Computed values

formula; symmetry; system; theory; remark; result; experiment
NbSiAs; P4/nmm, no. 129; (001) plane strained biaxially by -3.6%; PBE; -; "density of states within about 0.2 eV of the Fermi energy 0.192 states/eV per atom; strain energy 49.00 meV atom⁻¹; average in-plane stress (tensile positive) -13.95 GPa"; -
hexagonal close-packed Y; -; P = 1 GPa; PBEsol; -; "a 3.563 Å; unit cell dimension c 5.556 Å; density ρ 4.834 g/cm3; nearest-neighbor distance averaged over all atoms 3.457 Å; shortest bond length from Y to its first coordination sphere 3.457 Å; maximum distance from Y to its first-shell neighbors 3.563 Å"; "Y (hcp, P63/mmc) at ambient pressure: density 4.47 g/cm³ (298 K); Y (α, P63/mmc) at ambient pressure: a = 3.648, c = 5.732 Å (298 K)"
SnSi7; P-43m, no. 215; -; PET-OMAD-S (machine-learned potential); -; "polycrystalline longitudinal sound velocity 6.661 km s⁻¹; S-wave velocity of the polycrystalline material 3.690 km s⁻¹; elastic Debye temperature θD 439.7 K"; -
bcc Na; -; (110) plane strained biaxially by -1%; PET-MAD-S 1.6 (machine-learned potential); -; average volume per atom 37 A^3/atom; unstrained Na (Im-3m): volume 37.71 Å³/atom (5 K, diffraction)
AlB2-type ZrB2; -; P = 2.5 GPa; PBEsol; -; (V − V0)/V0 -0.974 %; -
O3-NaRhO2; R-3m; -; PBE; -; average volume per atom 11 A^3/atom; volume 10.75 Å³/atom (diffraction)
ZnSe; -; -; PBE; -; computed bandgap energy 1.1 eV; band gap 2.67 eV (cubic, 300 K)
AuCu3-type YPt3; -; (001) plane strained biaxially by -1%; PBE; -; average volume per atom 17 A^3/atom; unstrained YPt3 (Pm-3m): volume 16.93 Å³/atom (diffraction)
Pt2CuAl; P4/mmm; -; PET-OMAD-S (machine-learned potential); -; average volume per atom 14 A^3/atom; -
In2PAs; P-4m2, no. 115; -; PBEsol; without LO-TO splitting; top zone-centre optical mode 296 1/cm; -
InGaAl2N4; I-4, no. 82; -; PET-OMAD-S (machine-learned potential); -; ΔEf -0.9 eV/atom; -
α-Ti; -; P = 12 GPa; MEAM (force field); without LO-TO splitting; top zone-centre optical mode 302 1/cm; -
RbO3I; R3m, no. 160; -; PBEsol; -; average volume per atom 18 A^3/atom; RbO3I (Pm-3m): volume 18.47 Å³/atom (diffraction)
Na3OCl; Pm-3m, no. 221; (001) plane strained biaxially by +1.5%; optB86b-vdW; -; average volume per atom 19 A^3/atom; unstrained Na3OCl (Pm-3m): volume 18.18 Å³/atom (diffraction)
CdMgS2; P3m1; -; LDA; -; average volume per atom 23 A^3/atom; -
InP; -; P = 4 GPa; PBEsol+D3(BJ); -; average volume per atom 24 A^3/atom; InP (F-43m) at ambient pressure: volume 25.03 Å³/atom (diffraction)
CaCd2As2; P-3m1, no. 164; keeping the CaZn2As2 lattice; r2SCAN; -; orientationally averaged effective hole mass (harmonic average) 0.172 mₑ; -
SiO2; I41/amd; -; revPBE+D3(BJ); -; average volume per atom 9 A^3/atom; SiO2 (P3221): volume 12.56 Å³/atom (298 K, diffraction)
NaCl-type LiI; -; -; mBJ; -; electron effective mass 0.60 mₑ; -
TiOS; P2_13, no. 198; -; PBEsol; -; average volume per atom 13 A^3/atom; -
V3HfCN3; P4mm, no. 99; -; SevenNet-0 (machine-learned potential); -; lowest ω_opt(Γ) (< 0 if imaginary) 45.11 1/cm; -
rocksalt LiCl; -; (001) plane strained biaxially by +3.6%; PBEsol; doubtful; orientationally averaged effective hole mass (harmonic average) 1.114 mₑ; -
rocksalt KI; -; P = 3 GPa; PET-OMAD-S (machine-learned potential); without LO-TO splitting; top zone-centre optical mode 140 1/cm; KI (Fm-3m): highest zone-centre phonon 101 cm⁻¹ (film, far-infrared transmission)
hcp Zn; P63/mmc; -; PBEsol; -; bulk elastic modulus 75 GPa; bulk modulus 59.8 GPa (hcp)
Nb2CSn MAX phase; P6_3/mmc, no. 194; -; PW91; -; computed bandgap energy 0.0 eV; band gap 0 eV (a metal, no gap)
GaBP2; P3m1; -; SevenNet-l3i5 (machine-learned potential); -; lowest ω_opt(Γ) (< 0 if imaginary) 137.0 1/cm; -
CsCl-type CoAl; -; -; PBEsol; -; "electron-phonon coupling constant λ 0.063; electron mean free path (EMFP) at room temperature 63.95 nm"; -
LaIrSi3; I4mm; -; PBEsol; -; "density of states within about 0.2 eV of the Fermi energy 0.324 states/eV per atom; Drude ħω_p (rms average over x, y and z) 3.947 eV; in-plane Drude plasma frequency 3.988 eV; bare c-axis plasma frequency ωp,c 3.861 eV; (ρλ)_avg over directions 18.91 10⁻¹⁶ Ω m²; in-plane ρ0 × λ (⊥ c) 18.90 10⁻¹⁶ Ω m²"; -
rock-salt NaCl; Fm-3m; -; PBEsol; -; electron effective mass 0.39 mₑ; -
NbRh3; Pm-3m, no. 221; -; PBEsol; -; ΔEf -0.5 eV/atom; -
ZrNbMo2; Fm-3m, no. 225; -; r2SCAN; -; electron mean free path (EMFP) at room temperature 4.777 nm; -
Ti2ZrC3; I4/mmm; -; PET-OMAD-S (machine-learned potential); -; "GH 156.8 GPa; Hill-averaged Young's modulus 385.1 GPa; C11 439.1 GPa; C12 169.9 GPa; C13 96.05 GPa; C33 523.5 GPa"; -